{"compound": "TiTe2", "space_group": "R3m", "system": "sheet, 2 layers", "method": "LDA", "remark": "doubtful: the gap is so narrow that the bands may be crossed or inverted", "theoretical smallest direct gap [eV]": 0.332}
{"compound": "Pb5S4Se", "space_group": "C2/m", "system": "(100) face, thickness t = 12.3 Å", "method": "revTPSS", "theoretical smallest direct gap [eV]": 1.097}
{"compound": "NaLiSb2Se4", "space_group": "Cm", "system": "(010) face, thickness t = 14.3 Å", "method": "HSE06@PBE", "theoretical smallest direct gap [eV]": 0.587}
{"compound": "Mg3STe2", "space_group": "P-3m1", "system": "(11-20) face, thickness t = 10.0 Å", "method": "r2SCAN+D3(BJ)", "theoretical smallest direct gap [eV]": 1.020}
{"compound": "ZrGeTe4", "space_group": "Cmc21", "system": "(110) face, thickness t = 7.7 Å", "method": "HSE06@PBE", "theoretical smallest direct gap [eV]": 1.226}
{"compound": "wurtzite CdS", "space_group": "P63mc", "system": "(10-10) surface, 14.5 Å film", "method": "PBE0@PBE", "theoretical smallest direct gap [eV]": 2.886, "observed": "bulk CdS (P63mc): band gap 2.5 eV"}
{"compound": "2H-WTe2", "space_group": "P63/mmc", "system": "freestanding sheet, 4 layers thick", "method": "HSE06@PBE", "theoretical smallest direct gap [eV]": 1.374}
{"compound": "Ba2AgSb", "space_group": "Fm-3m", "method": "PBE0@PBE", "theoretical smallest direct gap [eV]": 1.334}
{"compound": "zinc-blende SiGe", "space_group": "F-43m", "system": "(110) surface, 11.9 Å film, hydrogen-capped", "method": "HSEsol", "theoretical smallest direct gap [eV]": 1.579}
{"compound": "Sc3C2F", "space_group": "P-3m1", "system": "(11-20) face, thickness t = 9.9 Å", "method": "HSE06", "theoretical smallest direct gap [eV]": 1.304}
{"compound": "LiSrSbS3", "space_group": "P21/c", "method": "HSE06@PBE", "theoretical smallest direct gap [eV]": 2.329}
{"compound": "chalcopyrite AgAlSe2", "space_group": "I-42d", "system": "(110) face, thickness t = 4.2 Å", "method": "HSE06@PBE", "theoretical smallest direct gap [eV]": 3.805, "observed": "bulk AgAlSe2 (chalcopyrite, I-42d): band gap 2.55 eV"}
{"compound": "PbSiCS", "space_group": "R3m", "system": "freestanding sheet, 2 layers thick", "method": "PBE+D3(BJ)", "theoretical smallest direct gap [eV]": 0.378}
{"compound": "CaI2", "space_group": "Pnnm", "system": "(001) face, thickness t = 9.1 Å", "method": "LDA", "theoretical smallest direct gap [eV]": 3.580}
{"compound": "Sb2OS2", "space_group": "P4/nmm", "system": "sheet, 1 layer", "method": "revPBE+D3(BJ)", "theoretical smallest direct gap [eV]": 0.352}
{"compound": "LiI", "space_group": "P63mc", "system": "(10-10) face, thickness t = 11.9 Å", "method": "HSE06", "theoretical smallest direct gap [eV]": 5.372, "observed": "LiI (P63mc): optical gap 6.12 eV (film, exciton spectrum)"}